crystal	symmetry	system	expt.	method	remark	total magnetic moment per atom [Bohr magnetons per atom]
infinite-layer CaFeO₂	No. 123	on the lattice of CaCuO2	-	PBEsol	-	0.74
triphylite (lithium iron phosphate)	-	-	saturation moment per atom 0.6286 μB (orthorhombic olivine, single crystal, in a saturating field, 5 K, pulsed-field magnetization)	RPBE	not the ground state	0.57
TiMn₃Ag₂O₈	No. 36	-	-	PBE+U	-	0.79
MnIrGa₂	No. 123	-	-	PBEsol	-	0.57
Li5MnO4	Aea2	-	-	r2SCAN	-	0.40
KVOSe	Pmm2	-	-	HSE06	-	0.50
Sr₂Y₂Fe₄O₁₁	No. 65	-	-	PBE+U	-	0.00
NbVO₄	No. 65	-	-	WC	-	0.33
PdMnSbBi	P3m1	-	-	PBEsol	-	0.00
Ru₇Co	No. 47	+2.4% biaxial strain in the (001) plane	-	r2SCAN	-	0.28
CoPd2Ni3	Amm2	-3.6% biaxial strain in the (001) plane	-	PBE	-	0.72
Ba2CoWO6	Fm-3m	+1.5% biaxial strain in the (001) plane, other dimensions held	unstrained Ba2CoWO6 (Fm-3m): saturation moment per atom 0.21 μB (in a saturating field, 1.6 K, pulsed-field magnetization)	PBE	-	0.30